1. gaseous TiCl3(OCH2CF3)⁻, doublet, anion of: trichloro(2,2,2-trifluoroethoxo)titanium: ωB97X-D3(BJ) zero-point vibrational energy (ZPVE) 1.382 eV
2. Al(110) slab, initially bare, with Br surface coverage of 13.3 atoms per square nanometre, removal of one surface atom as AlBr(g), 0.90 nm² supercell: rev-vdW-DF2//r²SCAN+rVV10 (remark: not checked against measurements; a rebuilt layer, which a real surface needn't reach; an upper bound) E_rem, lowest value among the sites found, any ligands sourced from the surface 2.19 eV
3. nickel (Fm-3m), fully relaxed (001)[100] shear deformation: RPBE (remark: not checked against measurements) shear strain (engineering) at peak stress 12.2 %
4. single Cd atom on free-standing graphene with a three-atom vacancy: r²SCAN+rVV10 (remark: not checked against measurements; leaving the opening costs more) activation energy for penetration of the sheet from its lowest-energy site 0.42 eV
5. nonpolar o-phase (Pbcn) HfO2 (001) film with 8 layers of metal ions and vacuum on both sides, Miller indices referred to a 4.9 × 5.7 × 5.2 Å cell, clean surface: LDA on r²SCAN+rVV10 geometries (remark: not checked against measurements) γ_surf (mean of both faces) 1.87 J/m^2, energy with respect to the bulk monoclinic (P21/c) phase 593.5 meV per cation, energy of the uncleaved crystal above the bulk monoclinic phase (space group P21/c) 184.9 meV per cation, magnitude of the vacuum-level step across the film 0.00 eV
6. electron-induced heterolytic cleavage InHBr → InH⁺ + Br⁻ in the gas phase: ωB97M-V//ωB97X-D3(BJ) (remark: not checked against measurements) thermochemical onset at 0 K 6.93 eV
7. pristine Cu(111), reaction [C11H19O2]* + Hf(NMe2)4 → NMe2* + [C11H19O2]Hf(NMe2)3* (Hf(NMe2)4 = tetrakis(dimethylamido)hafnium) at a full inhibitor layer of 2,2,6,6-tetramethyl-3,5-heptanedione (enol) (bound by Hthd → C11H19O2* + ½ H2; 1.3 per nm²), surface cell area 1.48 nm²: r²SCAN+rVV10 (remark: an unconfirmed saddle) qB(reacting Cu, TS) from Bader charge analysis 0.23 e, qB(reacting O, TS) from Bader charge analysis -1.26 e, qB(reacting Hf, TS) from Bader charge analysis 2.54 e, qB(reacting N, TS) from Bader charge analysis -1.08 e
8. the first intermediate in the aqueous cleavage of the Si-O bond of Si(OSiH3)F2-OSiH3 (a cluster model of SiO2) by HF2⁻, 3 further explicit waters, etchant at 1 mol/L, associative path; at this point: adduct: B3LYP-D4/C-PCM Si–O(leaving group) distance 1.665 Å
9. gaseous (N,N'-diisopropylacetamidinato)copper dimer ([Cu(iPr-amd)]2), N atom (bonded to 2 C and Cu; one of 4 alike), gas phase, single molecule: r²SCAN ΔSCF on r²SCAN+rVV10 geometries (remark: its lab check passed, but lacked some of these elements) N 1s BE (vs. E_vac, one-point calibration to experiment) 402.96 eV, N 1s binding energy shift relative to N bonded to 3 H in gas-phase NH3 -2.56 eV, initial-state N 1s chemical shift referenced to N bonded to 3 H atoms in the free NH3 molecule -0.06 eV, N 1s core-level shift minus its initial-state part, relative to N bonded to 3 H in gas-phase NH3 -2.50 eV
10. clean (110)-oriented RuAl surface, C atom (in C2H6N; bonded to 3 H and N, and to Ru of the surface) of reacted Sn(NMe2)4 (split into C6H18N3Sn (on Al and Ru) and C2H6N (on Al and Ru)), adsorbate coverage of 1.00 per nm²: r²SCAN ΔSCF on r²SCAN+rVV10 geometries (remark: its lab check passed, but had no case like this; other products may be lower) C 1s core-level binding energy relative to EF (calibrated against one experimental peak) 285.31 eV
11. Σ83 (119)[1-10] symmetric tilt grain boundary in diamond-cubic C: DFT-HSE06 (remark: not checked against measurements; a lower structure may exist; may not be converged) work of separation 7.46 J/m^2
12. cluster of 4 Al atoms on α-cristobalite SiO2(101) with 4.9 surface F per nm², no reaction with the surface: r²SCAN+rVV10 (remark: this method missed its lab check; rests on an intact structure that is metastable against reacting with the surface) energy of the heaped or upright form less the flat-lying form 0.04 eV
13. individual Pd atom on a free-standing 1H-MoS2 membrane with a hole of one Mo atom and the six S atoms bonded to it, as adsorbed: r²SCAN+rVV10 Bader partial charge of palladium -0.54 e, Hirshfeld magnetic moment of Pd 0.00 μ_B, net spin moment 0 μ_B, closest Pd–Mo distance 2.90 Å
14. solid Ga(dmap)2(Me), molecular crystal, space group P-1, 2 formula units per primitive cell: rev-vdW-DF2 (remark: this method missed its lab check on differences between like compounds) ZPE(gas) − ZPE(crystal) -3.5 kJ mol⁻¹
15. Ta(NH)Cl4* dissociation to Ta(NH)Cl3* + Cl* over ε-TaN(10-11) with N termination: harmonic transition-state theory on RPBE//rev-vdW-DF2 (remark: a bond is so stretched that an adsorbate may be little more than its pieces; the path may not begin at the reactant's pose) log10(kf/s⁻¹) at 200 °C 11.5, log10(kf/s⁻¹) at 300 °C 11.7, log10(kf/s⁻¹) at 400 °C 11.8
16. platinum tetrafluoride (Fdd2): rev-vdW-DF2 (remark: has imaginary modes) atomic volume 12.9 Å³ per atom; vs expt.: volume 12.71 Å³/atom (293 K, diffraction)